formula; symmetry; system; method; remark; volume [Å³/atom]; experiment
Ga4Sb3As; No. 8; biaxial ε∥ = +2%, (001) plane; MACE-MPA-0 (machine-learned potential); -; 29.0; -
Zr4GeSb7; No. 6; biaxial ε∥ = +0.8%, (001) plane; r2SCAN; -; 23.8; -
silicon carbide (SiC); No. 186; biaxial ε∥ = -1%, (0001) plane; PBEsol; -; 10.2; unstrained SiC (R3m): volume = 10.35 Å³/atom (diffraction)
Ta3CrFe3Ni9; No. 187; -; PBE; -; 12.1; -
Al4TeSeS2; No. 156; -; PBE+D3(BJ); doubtful; 24.3; -
Ta6CN2; No. 149; biaxial ε∥ = +0.8%, (10-10) plane; PBE; -; 13.8; -
Bi8Te9; R-3m; -; PBE+D3(BJ); -; 33.7; volume = 34.02 Å³/atom (diffraction)
RhPtCu6; No. 187; -; MACE-MPA-0 (machine-learned potential); -; 12.8; -
beta-quartz germania; No. 180; -; PET-OMAD-S+D3(BJ) (machine-learned potential); -; 16.2; GeO2 (P42/mnm): volume = 9.26 Å³/atom (diffraction)
potassium hexachloromolybdate(IV) (K2MoCl6); No. 225; -; PBEsol; -; 25.3; volume = 26.55 Å³/atom (diffraction)
lutetium niobate (LuNbO4); No. 115; under 10 GPa pressure; PBE; -; 10.9; -
TiMoN2; P-6m2; -1% biaxial strain in the (10-10) plane; PBEsol; -; 9.5; -